First-principles data

Formula & Space group & Case & observed & Theory & Remark & Result \\
\hline
monoclinic HfO5Y2 & C2/c, #15 & In substituting for Hf, 1 of 4 replaced & - & HSE06 & - & theoretical widest gap near the Fermi level 5.322 eV; theoretical gap between filled and empty levels 0.289 eV; net spin moment of the cell 1 μB; largest spin moment on one atom 0.270 μB \\
3R-AgAlO2 & - & Sb substituting for Al, 1 of 16 replaced & undoped AgAlO2 (R-3m): optical gap 3.6 eV (powder, diffuse reflectance) & HSE06 & - & theoretical widest gap near the Fermi level 2.099 eV; theoretical gap between filled and empty levels 0.000 eV \\
triclinic Rb2SSb2Se3 & P1, #1 & - & - & PBEsol & - & theoretical widest gap near the Fermi level 1.372 eV; theoretical gap between filled and empty levels 1.372 eV \\
Ge8S3Se3Te2 & Cm & Pb substituting for Ge (site 2 of 6), 1 in 16 & - & rVV10 & - & theoretical widest gap near the Fermi level 0.823 eV; theoretical gap between filled and empty levels 0.823 eV \\
cubic SeTe3Zn4 & P-43m, #215 & Sb substituting for Zn, 1 of 16 replaced & - & HSE06 & doubtful: the run may have ended in a false, metastable or unconverged electronic or spin state & theoretical widest gap near the Fermi level 1.268 eV; theoretical gap between filled and empty levels 0.000 eV \\
HfPtS2Se2 & P-3m1 & neutral Pt-on-S antisite, 24-atom cell & - & HSE06 & - & theoretical widest gap near the Fermi level 1.544 eV; theoretical gap between filled and empty levels 1.544 eV \\
YScInN3 & P2/m & neutral In-on-Y antisite, 24-atom cell & - & HSE06 & - & theoretical widest gap near the Fermi level 2.487 eV; theoretical gap between filled and empty levels 2.487 eV \\
trigonal Hf5SSe9 & P3m1, #156 & - & - & r2SCAN-L & - & theoretical widest gap near the Fermi level 0.774 eV; theoretical gap between filled and empty levels 0.774 eV \\